Calculated properties

Compound & Space group & System & Theory & Remark & Result & expt. \\
\hline
MgLa3O & Pm-3m & at 2 GPa & r²SCAN & - & length of lattice vector a 5.068 Å; mass per unit volume 5.831 g cm⁻³; ⟨dNN⟩ 2.744 Å; minimum first-shell coordination distance d_min of O 2.534 Å; maximum distance from O to its first-shell neighbors 2.534 Å; ΔV/V0 -3.188 % & - \\
C4H12Br6O4Ta2 & P-1 & at 1.5 GPa & r2SCAN+D3(BJ) & - & length of lattice vector a 6.231 Å; b-axis lattice constant 7.025 Å; c-axis length 9.030 Å; mass per unit volume 4.282 g cm⁻³; ⟨dNN⟩ 1.491 Å; minimum first-shell coordination distance d_min of O 1.403 Å & C4H12Br6O4Ta2 (P-1): a = 6.51, b = 7.174, c = 9.206 Å (100 K, X-ray diffraction, on the paper's own axes) \\
FeCoPt5 & R3m & - & PBEsol & - & length of lattice vector a 2.714 Å; c-axis length 46.36 Å; mass per unit volume 18.37 g cm⁻³; ⟨dNN⟩ 2.612 Å; minimum first-shell coordination distance d_min of Co 2.574 Å; maximum distance from Co to its first-shell neighbors 2.714 Å & - \\
RhSn2 & I4/mcm & +2% biaxial strain in the (001) plane & r²SCAN & - & length of lattice vector a 6.565 Å; c-axis length 5.640 Å; mass per unit volume 9.299 g cm⁻³; ⟨dNN⟩ 2.830 Å; minimum first-shell coordination distance d_min of Rh 2.820 Å; maximum distance from Rh to its first-shell neighbors 2.834 Å & unstrained RhSn2 (CoGe2 type): density = 9.39 g/cm³ (low-temperature form); unstrained RhSn2 (CuAl2 type, I4/mcm): a = 6.411, c = 5.654 Å \\
Pb₄GeS₅ & I4, No. 79 & (001) biaxial strain, ε = -0.8% & r²SCAN & - & length of lattice vector a 9.218 Å; c-axis length 5.965 Å; mass per unit volume 6.957 g cm⁻³; ⟨dNN⟩ 2.762 Å; minimum first-shell coordination distance d_min of Pb 2.910 Å; maximum distance from Pb to its first-shell neighbors 3.049 Å & - \\
FeCo₄Ga₃ & R3̄m, No. 166 & (0001) biaxial strain, ε = -1% & PBEsol & - & length of lattice vector a 3.953 Å; c-axis length 19.81 Å; mass per unit volume 9.306 g cm⁻³; ⟨dNN⟩ 2.421 Å; minimum first-shell coordination distance d_min of Fe 2.421 Å; maximum distance from Fe to its first-shell neighbors 2.468 Å & - \\
NbW & I41/amd & - & r²SCAN & - & length of lattice vector a 4.557 Å; c-axis length 6.455 Å; mass per unit volume 13.71 g cm⁻³; ⟨dNN⟩ 2.792 Å & - \\
SnGe3Si10 & R3m & +2% biaxial strain in the (0001) plane & r²SCAN & - & length of lattice vector a 4.005 Å; c-axis length 67.19 Å; mass per unit volume 3.296 g cm⁻³; ⟨dNN⟩ 2.396 Å; minimum first-shell coordination distance d_min of Ge 2.385 Å; maximum distance from Ge to its first-shell neighbors 2.545 Å & - \\
PtNiCu₂Al₆ & P3m1, No. 156 & - & r²SCAN & - & length of lattice vector a 4.140 Å; c-axis length 9.899 Å; mass per unit volume 6.133 g cm⁻³; ⟨dNN⟩ 2.433 Å & - \\
Rh₅Ge & C2/m, No. 12 & pressurized to 6 GPa & r²SCAN & - & length of lattice vector a 4.633 Å; b-axis lattice constant 8.060 Å; c-axis length 4.607 Å; mass per unit volume 12.02 g cm⁻³; ⟨dNN⟩ 2.655 Å; minimum first-shell coordination distance d_min of Ge 2.655 Å & - \\
barium metaniobate & Pmma, No. 51 & (010) biaxial strain, ε = +1.6% & r²SCAN & - & length of lattice vector a 10.67 Å; b-axis lattice constant 3.909 Å; c-axis length 6.258 Å; mass per unit volume 5.330 g cm⁻³; ⟨dNN⟩ 2.067 Å; minimum first-shell coordination distance d_min of Ba 2.821 Å & unstrained BaNb2O6 (phase not stated): density = 5.44 g/cm³ \\
Lu₂OS₂ & P2₁/c, No. 14 & pressurized to 2.5 GPa & r²SCAN & - & length of lattice vector a 8.054 Å; b-axis lattice constant 6.710 Å; c-axis length 6.695 Å; mass per unit volume 8.012 g cm⁻³; ⟨dNN⟩ 2.387 Å; minimum first-shell coordination distance d_min of Lu 2.189 Å & - \\
TaMnRh₆ & P4/mmm, No. 123 & - & r²SCAN & - & length of lattice vector a 5.439 Å; c-axis length 3.839 Å; mass per unit volume 12.48 g cm⁻³; ⟨dNN⟩ 2.713 Å & - \\
C9H5N & P-1 & at 1 GPa & r2SCAN+D3(BJ) & - & length of lattice vector a 3.630 Å; b-axis lattice constant 8.555 Å; c-axis length 10.08 Å; mass per unit volume 1.407 g cm⁻³; ⟨dNN⟩ 1.147 Å; minimum first-shell coordination distance d_min of H 1.080 Å & - \\
Fe₁₄AlSn & Cmmm, No. 65 & - & PBEsol & - & length of lattice vector a 5.817 Å; b-axis lattice constant 7.989 Å; c-axis length 7.970 Å; mass per unit volume 8.317 g cm⁻³; ⟨dNN⟩ 2.425 Å; minimum first-shell coordination distance d_min of Al 2.471 Å & - \\
RuPt₂NiAl₄ & Cmmm, No. 65 & (010) biaxial strain, ε = +1% & r²SCAN & - & length of lattice vector a 5.796 Å; b-axis lattice constant 11.97 Å; c-axis length 3.101 Å; mass per unit volume 10.15 g cm⁻³; ⟨dNN⟩ 2.560 Å; minimum first-shell coordination distance d_min of Ru 2.562 Å & - \\
Fe₄O₅ & Cmcm, No. 63 & - & r²SCAN & not the ground state & length of lattice vector a 2.885 Å; b-axis lattice constant 9.790 Å; c-axis length 12.58 Å; mass per unit volume 5.671 g cm⁻³; ⟨dNN⟩ 2.031 Å & a = 2.893, b = 9.807, c = 12.583 Å (X-ray powder diffraction, on the paper's own axes) \\
Fr₃RbCu₄ & Pmmm, No. 47 & (001) biaxial strain, ε = +1% & r²SCAN & - & length of lattice vector a 4.353 Å; b-axis lattice constant 6.162 Å; c-axis length 12.11 Å; mass per unit volume 5.158 g cm⁻³; ⟨dNN⟩ 3.684 Å; minimum first-shell coordination distance d_min of Cu 3.615 Å & - \\
YLuZn2P2O2 & P2/m & - & r²SCAN & - & length of lattice vector a 6.669 Å; b-axis lattice constant 3.851 Å; c-axis length 10.28 Å; mass per unit volume 6.294 g cm⁻³; ⟨dNN⟩ 2.290 Å; conventional unit cell angle β 102.4 ° & - \\
YBiO₂Se & Cmcm, No. 63 & (100) biaxial strain, ε = +1.2% & HSE06 & - & length of lattice vector a 5.407 Å; b-axis lattice constant 12.22 Å; c-axis length 5.500 Å; mass per unit volume 7.472 g cm⁻³; ⟨dNN⟩ 2.464 Å; minimum first-shell coordination distance d_min of O 2.256 Å & - \\
Mg₄MnCd₃S₄Te₄ & Cm, No. 8 & +4.5% strain applied along the [010] axis & r²SCAN & - & length of lattice vector a 13.87 Å; b-axis lattice constant 9.090 Å; c-axis length 10.04 Å; mass per unit volume 4.083 g cm⁻³; ⟨dNN⟩ 2.567 Å; minimum first-shell coordination distance d_min of Mg 2.438 Å & - \\
Pb₂Hg₃SeTe₄ & Immm, No. 71 & - & r²SCAN & - & length of lattice vector a 4.321 Å; b-axis lattice constant 6.403 Å; c-axis length 21.67 Å; mass per unit volume 8.893 g cm⁻³; ⟨dNN⟩ 3.014 Å & - \\
MnFePtNi₉ & P4mm, No. 99 & (001) biaxial strain, ε = -2.4% & PBEsol & - & length of lattice vector a 3.452 Å; c-axis length 10.88 Å; mass per unit volume 10.68 g cm⁻³; ⟨dNN⟩ 2.441 Å; minimum first-shell coordination distance d_min of Ni 2.441 Å; maximum distance from Ni to its first-shell neighbors 2.568 Å & - \\
CuAuInAlTe₄ & I4̄, No. 82 & (110) biaxial strain, ε = +0.8% & HSE06 & - & length of lattice vector a 6.226 Å; c-axis length 12.61 Å; mass per unit volume 6.202 g cm⁻³; ⟨dNN⟩ 2.657 Å; minimum first-shell coordination distance d_min of Au 2.743 Å; maximum distance from Au to its first-shell neighbors 2.752 Å & - \\